Computed values

We ran r2SCAN on CaZnAl [Imma] and found that its electron-phonon coupling strength λ is 0.371 and its electron mean free path at 300 K is 9.495 nm.

When Mn4Fe3Ni [P4/mmm] is calculated with MACE-MPA-0 (machine-learned potential), the stiffness matrix element C44 is 137.2 GPa, the Poisson's ratio (Voigt–Reuss–Hill average) is 0.241, the longitudinal sound velocity vl (polycrystalline) is 5.308 km s⁻¹, the transverse sound velocity vt of the polycrystalline aggregate is 3.099 km s⁻¹ and the Debye temperature ΘD from the average sound velocity is 451.7 K.

When Mn₃SnGe₂ [P6/mmm, hexagonal] is calculated with r2SCAN, the volume per atom is 16 A^3/atom.

When Lu₂ScBiO₆ [R3, rhombohedral] is calculated with PBEsol, the modulus of rigidity (Hill average) is 60.39 GPa, the isotropic Young's modulus in the Voigt–Reuss–Hill (VRH) scheme is 159.9 GPa, the stiffness matrix element C11 is 262.8 GPa, the stiffness matrix element C12 is 140.1 GPa and the stiffness matrix element C13 is 106.0 GPa.

We ran LDA on TeSe₂ [Cmmm, orthorhombic] and found that its N(E) within ~0.2 eV of EF is 0.643 states/eV per atom and its mean Fermi velocity ⟨vF⟩ is 4.289 10⁵ m/s.

When Y2CuZn [P4/mmm] is calculated with MACE-MPA-0 (machine-learned potential), the E_f is -0.3 eV per atom.

When AuGeAs2 [C2/m] (+3% biaxial strain in the (100) plane) is calculated with LDA, the N(E) within ~0.2 eV of EF is 0.314 states/eV per atom and the mean Fermi velocity ⟨vF⟩ is 8.898 10⁵ m/s.

We ran vdW-DF-cx on RuNi₃Al₄ [P4/mmm, tetragonal] and found that its volume per atom is 12 A^3/atom.

We ran LDA on NiPdAu₂In₈ [I4/mmm, tetragonal] (keeping the NiPdAu₂Sn₈ lattice) and found that its N(E) within ~0.4 eV of EF is 0.416 states/eV per atom.

We ran r2SCAN on LuGaAl₂Se₆ [R3m, rhombohedral] (remark: doubtful) and found that its orientationally averaged electronic relative permittivity εr,∞ is 6.215 and its n_avg (long-wavelength limit, mean over directions) is 2.493.

We ran PET-OMAD-S (machine-learned potential) on GaAl4As2Bi3 [I-4m2] and found that its compression modulus is 49 GPa.

We ran SevenNet-0 (machine-learned potential) on LaCoSi₂ [Cmcm, orthorhombic] and found that its softest optical mode frequency at q = 0 (negative if unstable) is 74.92 cm^-1.

We ran HSE06 on Co₇Al [Fm-3m, cubic] and found that its net magnetic moment μ is 1.4 Bohr magnetons per atom.

We ran PBEsol+DMFT on Ni₂In₃ [P-3m1, trigonal] and found that its maximum dynamically screened moment of a d shell in the paramagnetic state is 0.029 μB, its maximum equal-time d-shell moment is 0.952 μB and its QP mass enhancement is 1.212.

We ran HSE06 on TiZrCGe [P-6m2, hexagonal] and found that its N(E) within ~0.2 eV of EF is 0.269 states/eV per atom.

When GeSnO3 [R-3c] is calculated with GW (G₀W₀@PBE), the theoretical min. direct gap is 3.284 eV.

We ran PBEsol on B₃N₂As [P3m1, trigonal] (under 6 GPa) and found that its phonon-limited basal-plane resistivity at 300 K is 13.48 uOhm cm, its c-axis electron-phonon resistivity at 300 K is 23.95 uOhm cm, its electron-phonon coupling strength λ is 0.437 and its electron mean free path at 300 K is 11.31 nm.

We ran r2SCAN+rVV10 on Sc₃CuAl₂ [P4/mmm, tetragonal] and found that its E_f is -0.4 eV per atom.

When NaLiS [P4/nmm, tetragonal] is calculated with PBEsol, the mass density is 1.991 g cm⁻³, the mean nearest-neighbour (NN) spacing is 2.563 angstrom, the lattice constant a is 3.993 angstrom, the lattice constant c is 6.486 angstrom and the ⟨d⟩ from the Na site to its 14 NNs is 3.150 angstrom. Experimentally, NaLiS (P4/nmm) has a = 4.026, c = 6.495 Å (anti-PbFCl).

We ran WC on Mn₂PtGe [P4/mmm, tetragonal] and found that its N(E) within ~0.2 eV of EF is 0.836 states/eV per atom, its mean Fermi velocity ⟨vF⟩ is 2.473 10⁵ m/s, its spin polarisation near the Fermi level is -51.78 % and its largest atomic spin magnetic moment is 3.138 μB.

We ran HSE06+D3 on Ga2PbBr6 [R3] (-1.5% biaxial strain in the (0001) plane) and found that its theoretical min. direct gap is 3.497 eV, its E_strained − E_unstrained is 1.315 meV/atom and its half-trace of the in-plane stress tensor (compression negative) is -0.318 GPa.

We ran rVV10 on V₂MoTe₆ [C2/m, monoclinic] (-2.25% axial strain along [010] at fixed cross-section) and found that its softest optical mode frequency at q = 0 (negative if unstable) is 54.29 cm^-1.

We ran LDA on Sc₂InYN₄ [P2/m, monoclinic] and found that its volume per atom is 12 A^3/atom.

We ran TM on LaPdIn₂Si [Imm2, orthorhombic] and found that its volume per atom is 22 A^3/atom.

We ran r2SCAN on Ti₃Cd [P6₃/mmc, hexagonal] and found that its N(E) within ~0.2 eV of EF is 1.501 states/eV per atom.

When CsAcSSe [R3m, rhombohedral] is calculated with LAK, the E_f is -2.1 eV per atom.

When MgGeN₂ [R3m, rhombohedral] is calculated with N12-SX, the theoretical min. direct gap is 1.699 eV. When MgGeN2 (Pna21) is measured, the band gap is 4.28 eV (film, optical transmittance).

When ordered In₀.₂Al₀.₈Sb [I-4m2, tetragonal] is calculated with HSE06 (remark: without LO-TO splitting), the highest-frequency Γ mode without LO–TO splitting is 338 cm^-1.

We ran r2SCAN+D3(BJ)-ATM on TaAu5 [C2/m] and found that its N(E) within ~0.2 eV of EF is 0.414 states/eV per atom.

When BaSr₂BPO₃ [P6₃mc, hexagonal] is calculated with PBEsol, the volume per atom is 19 A^3/atom.

We ran r2SCAN on spinel CdIn2O4 [Fd-3m] (+1% uniaxial strain along [001]) (remark: without LO-TO splitting) and found that its highest-frequency Γ mode without LO–TO splitting is 600 cm^-1.

When Ga₆PAs₄Sb [P3m1, trigonal] is calculated with HSE06, the volume per atom is 23 A^3/atom.